How well do first-principles methods describe Ag2MoTe4O12 (C2/c)?

Volume
- calculated, r2SCAN: 14.88 Å³/atom
- measured: 14.84 Å³/atom (293 K, diffraction)